crystal, symmetry, system, measured, theory, remark, result
cubic SrTiO3, Pm-3m, at 4 GPa, SrTiO3 (Pm-3m) at ambient pressure: volume 11.85 Å³/atom (diffraction), PBEsol, -, average volume per atom 11.6 Å3/atom
rutile GeO2, -, -, "bulk modulus 265 GPa (rutile type, K' fixed at 4, high-pressure X-ray diffraction)", PBEsol, doubtful, B0 242 GPa
orthorhombic PtAs2, "Pnnm, orthorhombic", -, -, PET-OMat-S (machine-learned potential), without LO-TO splitting, highest Γ-point phonon frequency 267 1/cm
monoclinic Sr2CrOF6, "Cc, monoclinic", -, -, PBE+U, -, a 11.07 Å; b-axis lattice constant 8.889 Å; lattice parameter c 6.866 Å; β (conventional cell) 125.0 °
monoclinic W3MoGe2Si6, "C2/m, monoclinic", -2% isotropic strain within the (100) plane, -, r²SCAN, -, longest center-to-vertex distance in the Si coordination polyhedron 2.667 Å; perpendicular strain ε⊥ along the (100) normal 0.735 %
rhombohedral LaTaP2I2, "R-3m, rhombohedral", -, -, PBE, doubtful, electronic density of states near the Fermi level (within about 0.2 eV) 0.227 states/eV per atom
SrBa2F6, P-3m1, +3.38% shear strain between [0001] and [11-20], -, r²SCAN, doubtful, directional harmonic mean hole mass ⟨1/mh*⟩⁻¹ 5.598 m_0
fluorite-type SnO2, Fm-3m, on the lattice of ZrO2, "unstrained SnO2 (P42/mnm): Young's modulus 262 GPa (single crystal, Voigt-Reuss-Hill average of ultrasonic elastic constants); unstrained SnO2 (cassiterite (rutile structure), P42/mnm): shear modulus 101.8 GPa (298 K, isotropic average)", PBEsol, -, VRH shear modulus G 66.49 GPa; isotropic Young's modulus in the Voigt–Reuss–Hill (VRH) scheme 181.3 GPa; elastic constant C11 526.2 GPa; elastic constant C12 68.56 GPa; elastic constant C44 19.02 GPa
Al4Se3S, P3m1, -, -, GW (G₀W₀@PBE), -, calculated bandgap energy 2.00 eV
AgInBr2I2, P2/m, -, -, PBE+D3(BJ), -, electron effective mass 0.73 m_0
orthorhombic SnZrNb2O8, "Pmm2, orthorhombic", using the SnZrTi2O8 cell parameters, -, PBEsol, -, calculated bandgap energy 0.00 eV
monoclinic AlGa3O6, "Cm, monoclinic", [001] axis strained uniaxially by +1%, -, PET-MAD-S 1.6 (machine-learned potential), -, strain energy Es 0.832 meV/atom; uniaxial stress σ (positive in tension) 2.665 GPa
hexagonal HfC, "P63mc, hexagonal", -, -, PBE, -, average volume per atom 15.7 Å3/atom
orthorhombic CaMgV2O6, "Cmcm, orthorhombic", -, -, PBE+U, -, average volume per atom 10.9 Å3/atom
antiperovskite Na3OCl, -, +2% isotropic strain within the (111) plane, -, LDA, -, directional harmonic mean hole mass ⟨1/mh*⟩⁻¹ 1.577 m_0; strain energy Es 3.062 meV/atom; mean in-plane stress (negative in compression) 1.422 GPa
monoclinic IrCoGeSi, "P21, monoclinic", [001] axis strained uniaxially by +2%, -, r²SCAN, -, longest center-to-vertex distance in the Si coordination polyhedron 3.124 Å; mean transverse strain ε_trans -0.743 %
trigonal InGaSb2, "P3m1, trigonal", -, -, PBE, -, lowest optical-branch frequency at the BZ center (negative for an imaginary mode) 34.74 1/cm
tetragonal MnFeCo3Pt3, "P4mm, tetragonal", -, -, PET-OMat-S (machine-learned potential), -, lowest optical-branch frequency at the BZ center (negative for an imaginary mode) 94.95 1/cm
NbWMo2, Pm, -1.5% biaxial strain in the (001) plane, -, PET-OMAD-S (machine-learned potential), -, strain energy Es 7.247 meV/atom; mean in-plane stress (negative in compression) -4.862 GPa
tetragonal CsAlH4, "I-4m2, tetragonal", -, -, HSE06, -, calculated bandgap energy 5.63 eV
trigonal GaAlSb2, "P3m1, trigonal", -, -, LDA, -, VRH shear modulus G 32.44 GPa; isotropic Young's modulus in the Voigt–Reuss–Hill (VRH) scheme 81.61 GPa; elastic constant C11 104.5 GPa; elastic constant C12 36.44 GPa; elastic constant C13 25.59 GPa
trigonal GaAlNP, "P3m1, trigonal", [0001] axis strained uniaxially by +2%, -, r²SCAN, -, calculated bandgap energy 0.00 eV
cubic Li2S, -, "(110) in-plane biaxial strain of +3.6%, no out-of-plane cell relaxation", -, GW (G₀W₀@LDA), -, calculated bandgap energy 5.06 eV
wurtzite MgS, -, -0.8% isotropic strain within the (0001) plane, -, PET-OMat-S (machine-learned potential), -, strain energy Es 0.734 meV/atom; mean in-plane stress (negative in compression) -0.668 GPa